WC run on Zr₆CN₅ (space group P3̄m1, No. 164) finished: density of states within about 0.4 eV of the Fermi level = 0.299 states/eV per atom
LAK run on SnCuPF (space group P4/mmm, No. 123), [001], [100] shear strain component = +4.5% finished: density of states within about 0.2 eV of the Fermi level = 0.130 states/eV per atom
DFT (PBE) run on Cr₇MoN₈ (space group Cm, No. 8) (remark: doubtful) finished: shortest distance from Mo to its first shell of neighbours = 2.051 Å, longest distance from Mo to its first shell of neighbours = 2.138 Å
PBE+D3(BJ) run on In₂Ga₂AlAs₅ (space group Cm, No. 8), under uniaxial strain of +1% in the [001] direction finished: calculated smallest direct gap = 0.198 eV
DFT (PBE) run on CdGeNBi (space group P3m1, No. 156) finished: volume = 24.3 Å³ per atom
DFT (PBEsol) run on Ta2W3 (space group Fmmm), +1% uniaxial strain along [100] finished: density of states within about 0.2 eV of the Fermi level = 0.579 states/eV per atom, energy relative to the unstrained cell = 1.571 meV/atom, uniaxial stress, positive in tension = 2.682 GPa
Stillinger-Weber (force field) run on HgS (space group F4̄3m, No. 216), with the lattice vectors of HgSe (remark: without LO-TO splitting) finished: top optical phonon = 311 cm⁻¹ [experiment: HgS (F-43m): highest zone-centre phonon 177 cm⁻¹ (film, optical spectra)]
DFT (PBEsol) run on BiSe₃ (space group R3m, No. 160) finished: density of states within about 0.2 eV of the Fermi level = 0.693 states/eV per atom, mean Fermi velocity = 6.262 10⁵ m/s
PW91 run on Au₃Ag₃Sn₂ (space group P6̄m2, No. 187) finished: calculated band gap = 0.00 eV
PET-OMat-S (machine-learned potential) run on GaAlN2 (space group P3m1), at 0.5 GPa (remark: without LO-TO splitting) finished: top optical phonon = 689 cm⁻¹
DFT (PBE) run on ScHf3Al12 (space group P4mm), -1% uniaxial strain along [001] finished: mean transverse strain = 0.183 %
PET-OMat-S (machine-learned potential) run on ordered Ge₂.₅Si₀.₅N₄ (space group R3̄m, No. 166), (0001)-plane biaxial strain: -2.4% finished: volume = 9.5 Å³ per atom
DFT (PBEsol) run on CdZnSi₂O₆ (space group R3, No. 146), under uniaxial strain of +3% in the [11̄00] direction finished: lattice constant c = 14.43 Å, density = 5.528 g/cm³, mean distance to the nearest neighbour = 1.843 Å, shortest distance from Cd to its first shell of neighbours = 2.155 Å, longest distance from Cd to its first shell of neighbours = 2.496 Å, mean transverse strain = -0.858 %
GFN1-xTB (tight binding) run on ordered In₀.₅Ga₀.₅P (space group P3m1, No. 156), [112̄0], [11̄00] shear strain component = +1.5% finished: energy relative to the unstrained cell = 0.528 meV/atom, shear stress = 0.495 GPa
DFT (LDA) run on AlSiGeTaO8 (space group I-4m2), +1% biaxial strain in the (001) plane, other dimensions held finished: mean electron mass = 0.95 electron masses
DFT (PBEsol) run on PdNiGeSi (space group Pm, No. 6), (001)-plane biaxial strain: +3% finished: lattice constant a = 5.635 Å, lattice constant b = 3.540 Å, lattice constant c = 5.724 Å, density = 7.732 g/cm³, mean distance to the nearest neighbour = 2.381 Å, shortest distance from Ni to its first shell of neighbours = 2.375 Å
DFT (PBEsol) run on TaNbC (space group P3m1, No. 156), (0001)-plane biaxial strain: -1.5% finished: strain normal to the (0001) plane = 0.877 %
DFT (r2SCAN) run on CdZnGe₄O₁₀ (space group Amm2, No. 38) finished: volume = 11.3 Å³ per atom
DFT (PBE) run on marcasite-type NiSb₂, (001)-plane biaxial strain: +1.2% finished: density of states within about 0.2 eV of the Fermi level = 0.454 states/eV per atom, mean in-plane stress, positive in tension = 1.724 GPa
PET-MAD-S 1.6 (machine-learned potential) run on SnGeSi₅C₅ (space group Cm, No. 8) finished: volume = 17.3 Å³ per atom
SevenNet-0 (machine-learned potential) run on Pb₂LaTaO₆ (space group Amm2, No. 38) (remark: without LO-TO splitting) finished: top optical phonon = 790 cm⁻¹
DFT (PBEsol) run on ZrNb₃O₈ (space group Pmmm, No. 47), with the lattice vectors of ZrHf₃O₈ finished: mean distance to the nearest neighbour = 2.055 Å, mean distance from the Nb site to its 6 nearest neighbours = 2.076 Å
DFT (PBEsol) run on Fe3Pt4Ni5 (space group Amm2), +4.5% biaxial strain in the (010) plane finished: longest distance from Ni to its first shell of neighbours = 2.896 Å, strain normal to the (010) plane = -3.062 %
DFT (PBEsol) run on ordered SnS₁.₇₅Se₀.₂₅ (space group R3m, No. 160) finished: mean electron mass = 0.38 electron masses
PBE+D3(BJ) run on FeTaS4 (space group P-6m2) finished: volume = 17.3 Å³ per atom
revPBE run on baddeleyite TiO₂ finished: mean electron mass = 1.92 electron masses [experiment: TiO2 (anatase, I41/amd): electron mass 1 m_e (approximate)]
DFT (PBE) run on PdIr3GeSi (space group Pmma), at 3 GPa finished: longest distance from Ge to its first shell of neighbours = 2.803 Å, change in volume = -1.315 %
DFT (PBEsol) run on Na2TaNbO6 (space group P4/m) finished: energy of formation = -2.66 eV per atom
PBE+U run on BaTiO₂S (space group P4/mmm, No. 123) finished: elastic constant C13 = 38.81 GPa, elastic constant C33 = 179.6 GPa, elastic constant C44 = 52.41 GPa, Poisson's ratio (Hill average) = 0.246, longitudinal speed of sound in a polycrystal = 6.398 km/s, transverse speed of sound in a polycrystal = 3.711 km/s
DFT (PBEsol) run on ordered RuGe₀.₅Si₀.₅ (space group Pmn2₁, No. 31), (001)-plane biaxial strain: +1% finished: longest distance from Ru to its first shell of neighbours = 2.531 Å, strain normal to the (001) plane = -0.823 %
SCAN run on MnCdSb₂S₂ (space group Pm, No. 6) finished: calculated band gap = 0.00 eV
PET-OMAD-S (machine-learned potential) run on HfNb₂N₃ (space group P4/mmm, No. 123) finished: shear modulus (Hill average) = 147.8 GPa, Young's modulus (Hill average) = 376.8 GPa, elastic constant C11 = 472.7 GPa, elastic constant C12 = 273.9 GPa, elastic constant C13 = 112.6 GPa, elastic constant C33 = 564.6 GPa